| compound | space group | system | theory | remark | result | experimental value |
|---|---|---|---|---|---|---|
| cubic Al | Fm3̄m, #225 | - | r2SCAN meta-GGA | - | bulk modulus 93 GPa | bulk modulus 75 GPa (adiabatic) |
| monoclinic Ge1 Pd1 Pt1 Si1 | P2₁/m, #11 | ε_biax = +1% in the (100) plane | TPSS | - | volume 16 Å³/atom | - |
| rhombohedral Ge1 O4 Zn3 | R3m, #160 | ε_biax = +1% in the (0001) plane | rev-vdW-DF2 | - | volume 13 Å³/atom | - |
| monoclinic Ge2 Hf1 Si2 Ti3 | Pm, #6 | [100] axis strained by +2%, remaining dimensions unchanged | r2SCAN meta-GGA | - | theoretical band gap 0.0 eV | - |
| trigonal Ge1 O8 Sn3 | P3, #143 | - | DFT (PBE) | doubtful: it includes the strain energy of another functional's geometry | energy of formation -1.3 eV/atom | - |
| B2 ScPt | - | - | optB86b-vdW | - | volume 18 Å³/atom | volume 17.48 Å³/atom (diffraction) |
| trigonal Al2 Ga1 Sb3 | P3m1, #156 | ε_biax = +2.4% in the (101̄0) plane | PBE+SOC | doubtful: the gap is so narrow that the bands may be crossed or inverted | theoretical smallest direct gap 0.038 eV | - |
| cubic Au2 S1 | Pn3̄m, #224 | - | DFT (PBEsol) | - | theoretical band gap 1.9 eV | - |